Computed values

At the PET-MAD-S 1.6 (machine-learned potential) level, defect chalcopyrite HgIn$_2$Se$_4$ (remark: without LO-TO splitting) shows a top zone-centre optical mode of 213 1/cm.
According to PET-OMat-S (machine-learned potential), CrB-type CaSi in Cmcm (remark: without LO-TO splitting) has a top zone-centre optical mode of 377 1/cm. As measured, CaSi (Cmcm) has a highest zone-centre phonon of 355.9 cm⁻¹ (film, micro-Raman at room temperature).
At the PBE level, rhombohedral CoNiSi$_4$ in R-3m shows an average DOS within approximately ±0.2 eV of the Fermi level of 0.193 states/eV per atom.
At the SevenNet-l3i5 (machine-learned potential) level, orthorhombic Co$_3$PdSi$_8$ in Cmmm (remark: without LO-TO splitting) shows a top zone-centre optical mode of 380 1/cm.
At the PBE level, cubic Mn$_3$AsC in Pm-3m (remark: not the ground state; doubtful) shows a formation energy per atom of 0.01 eV atom⁻¹.
At the PET-MAD-S 1.6 (machine-learned potential) level, rhombohedral ordered RuGe$_{0.25}$Si$_{0.75}$ in R3 shows a mean atomic volume of 13.4 Å^3/atom.
According to PBEsol, cubic TiSi in Pm-3m has an average DOS within approximately ±0.2 eV of the Fermi level of 1.556 states/eV per atom, an average electron speed at the Fermi level of 2.569 10⁵ m/s and a ΔE (vs. Pnma phase) of 504.7 meV/atom.
At the PBE+D3(BJ) level, monoclinic TaVO$_5$ in P2$_1$/m ((001)-plane biaxial strain: +3.6%) shows a strain energy of 23.02 meV/atom and a ⟨σ$_∥$⟩ (tension positive) of 8.037 GPa.
According to GFN1-xTB (tight binding), cubic Ge$_5$C$_3$ in P-43m (uniaxially strained by +1% along [001]) (remark: without LO-TO splitting) has a top zone-centre optical mode of 508 1/cm.
According to r2SCAN, Sb2RuCoO6 in P4mm has an average DOS within approximately ±0.2 eV of the Fermi level of 0.456 states/eV per atom, a spin polarisation in the vicinity of the Fermi level of -60.92 % and a largest on-site spin moment of 2.740 Bohr magnetons.
At the r2SCAN level, tetragonal NbV$_4$Si$_3$ in I4/mcm ((001)-plane biaxial strain: +1.2%) shows an average DOS within approximately ±0.4 eV of the Fermi level of 0.701 states/eV per atom and a ⟨σ$_∥$⟩ (tension positive) of 5.246 GPa.
At the rev-vdW-DF2 level, trigonal ordered W$_{0.5}$Mo$_{0.5}$Te$_2$ in P-3m1 shows a mean atomic volume of 25.4 Å^3/atom.
According to MS2, ScInGa2O6 in P-3m1 has a computed bandgap energy of 2.40 eV.
At the PBEsol level, cubic FeCoNi$_2$ in F-43m shows a formation energy per atom of 0.05 eV atom⁻¹.
At the PBEsol level, TiMoC in P3m1 shows a unit-cell edge length a of 2.988 Å, a cell length c of 4.777 Å, a mass density of 7.008 g/cm^3, an average nearest-neighbor distance of 2.101 Å, a shortest Ti–X distance (X in the first shell) of 2.097 Å and a maximum first-shell Ti–neighbour separation r$_{max}$ of 2.097 Å.
According to GFN1-xTB (tight binding), B2NP in Cmm2 (at 2 GPa) has a mean atomic volume of 11.8 Å^3/atom.